{"formula": "Li2ThN2", "sg": "P-3m1, no. 164", "xc": "HSE06+D3", "calculated E_g (direct) [eV]": 3.46, "calculated density [g cm⁻³]": 7.39, "formation energy with respect to competing phases [meV atom⁻¹]": -91, "observed": "Li2ThN2 (P-3): density 6.98 g/cm³ (X-ray density)"}
{"formula": "LiUOsO6", "sg": "P-31c, no. 163", "xc": "r²SCAN+U", "formation energy per atom [eV/atom]": -2.21}
{"formula": "Zr2O3", "sg": "P42/nmc, no. 137", "xc": "GGA-PBE", "formation energy per atom [eV/atom]": -3.08}
{"formula": "brunogeierite (Fe2GeO4)", "xc": "r²SCAN+U", "calculated band gap [eV]": 1.61, "observed": "optical gap 2.3 eV (spinel, single crystal, approximate, optical absorption edge)"}
{"formula": "Sr3NiRu2O9", "sg": "C2/c", "xc": "r²SCAN", "atomic volume [A^3/atom]": 12.0}
{"formula": "Cu2SnS3", "sg": "Cc, no. 9", "xc": "r²SCAN", "calculated density [g cm⁻³]": 4.74, "formation energy with respect to competing phases [meV atom⁻¹]": 17, "cohesive energy per atom [eV/atom]": 3.74, "DOS at the Fermi level [per eV per atom]": 0.01, "observed": "density 4.708 g/cm³ (monoclinic, X-ray density)"}
{"formula": "Li6MgMoO6F2", "sg": "Fm-3m, no. 225", "xc": "r²SCAN", "net magnetization [μ_B/atom]": 0.00}
{"formula": "hexagonal ReB2", "sg": "P63/mmc", "xc": "r²SCAN", "incompressibility [GPa]": 354, "observed": "bulk modulus 360 GPa (hexagonal ReB2, synchrotron powder XRD in diamond anvil cell)"}
{"formula": "ReBeB", "sg": "Pnma", "xc": "r²SCAN", "incompressibility [GPa]": 304}
{"formula": "CaPtSi", "sg": "P213, no. 198", "xc": "r²SCAN", "calculated density [g cm⁻³]": 6.85, "formation energy with respect to competing phases [meV atom⁻¹]": -46, "cohesive energy per atom [eV/atom]": 5.22, "DOS at the Fermi level [per eV per atom]": 0.18}
{"formula": "Ba2VO2(PO4)", "sg": "Cmcm, no. 63", "xc": "r²SCAN+U", "calculated density [g cm⁻³]": 5.08, "formation energy with respect to competing phases [meV atom⁻¹]": 175}
{"formula": "γ-Fe2SiO4", "sg": "Fd-3m", "xc": "r²SCAN+U", "maximum spin polarization of the current over all directions [%]": 0.0, "max. AM spin splitting [eV]": 0.00, "average altermagnetic spin splitting [eV]": 0.000}